First-principles data

| Compound | Symmetry | System | Theory | Remark | Maximum zone-center phonon frequency (no LO-TO splitting) [cm⁻¹] | experiment |
|---|---|---|---|---|---|---|
| TaAs (tantalum arsenide) | I4_1md | - | vdW-DF2 | without LO-TO splitting | 234 | highest zone-centre phonon 261 cm⁻¹ (at room temperature, by polarised Raman scattering, on a single crystal) |
| In2B2AsBi3 | C2 | - | SevenNet-0 (machine-learned potential) | doubtful: it relaxed to a cell whose proportions differ from the given one's by over 8%; without LO-TO splitting | 584 | - |
| Ga5AlN2P4 | P3m1 | (11-20)-plane biaxial strain: -0.8% | r²SCAN | without LO-TO splitting | 648 | - |
| Pd2AuZn3 | P4/mmm | +1.5% biaxial strain in the (001) plane, other dimensions held | r²SCAN | without LO-TO splitting | 183 | - |
| SnGe4Pb | P3m1 | - | PET-OMAD-S (machine-learned potential) | without LO-TO splitting | 247 | - |
| Cr3Si-type Ti3Pt | - | under 4.5 GPa pressure | SevenNet-0 (machine-learned potential) | without LO-TO splitting | 223 | - |
| GaPOTeSe2 | P1 | - | SevenNet-l3i5 (machine-learned potential) | without LO-TO splitting | 873 | - |
| Ga3Al2P2Bi3 | R3m | - | MACE-MPA-0 (machine-learned potential) | without LO-TO splitting | 341 | - |
| RhCuAl2 | P4/mmm | - | optPBE-vdW | without LO-TO splitting | 314 | - |
| Ca2SnTe3 | Immm | uniaxial strain ε = -2% along [010] | r²SCAN | without LO-TO splitting | 189 | - |
| alpha-germanium monotelluride | R3m | - | HISS+SOC | without LO-TO splitting | 172 | highest zone-centre phonon 123 cm⁻¹ (rhombohedral, A1 mode, Raman) |
| VTiCN | P4/nmm | - | MACE-MPA-0 (machine-learned potential) | without LO-TO splitting | 629 | - |